Simulation summary

RhAuCu4 (space group F-43m) by LAK => density of states within about 0.2 eV of the Fermi level 0.413 states/eV per atom
AlCo3Ge2 (space group P6/mmm, #191), using the SnCo3Ge2 cell parameters by PBEsol+SOC => density of states within about 0.2 eV of the Fermi level 0.775 states/eV per atom, largest spin moment on one atom 0.063 μB, largest orbital moment on one atom, in size 0.007 μB
Ga5PAsSb3 (space group R3m) by r²SCAN => volume 25.9 Å³ per atom
HfS6SnZr (space group Cm, #8), biaxially strained by +1% in the (001) plane by r2SCAN+D3(BJ) => energy relative to the unstrained cell 2.267 meV/atom, mean in-plane stress, positive in tension 1.562 GPa
ThCr2Si2-type SrCo2Si2 (space group I4/mmm), +1% biaxial strain in the (001) plane by PBEsol => lowest optical phonon at the zone centre (negative if imaginary) 160.9 cm⁻¹
BaO6PtTe (space group P312, #149) by PBEsol => elastic Debye temperature 325.9 K
BaCaIn2AsP (space group C2/m) by HSE06 => theoretical smallest direct gap 0.709 eV, hole mass (harmonic mean over directions) 0.365 m_e
CdO (space group Fm-3m), +1.6% biaxial strain in the (001) plane by PET-OMAD-S (machine-learned potential) (remark: without LO-TO splitting) => highest zone-center phonon 305 cm⁻¹; vs observed: unstrained CdO (rocksalt, Fm-3m): highest zone-centre phonon 262 cm⁻¹ (infrared measurements)
zincblende cupric oxide by r²SCAN => density of states within about 0.2 eV of the Fermi level 1.155 states/eV per atom, mean Fermi velocity 2.871 10⁵ m/s
AlBiLiO6Sc (space group R3, #146), +1.5% [1-100] uniaxial strain by r²SCAN => theoretical smallest direct gap 1.802 eV
La2Ag4ZnIn3 (space group Amm2), +2.25% shear strain between [100] and [010] by HSE06 (remark: doubtful) => density of states within about 0.2 eV of the Fermi level 0.488 states/eV per atom
GaGeNa (space group P63/mmc, #194) by PBEsol => shear modulus (Hill average) 23.97 GPa, Young's modulus (Hill average) 58.63 GPa, elastic constant C11 134.7 GPa, elastic constant C12 38.31 GPa, elastic constant C13 6.46 GPa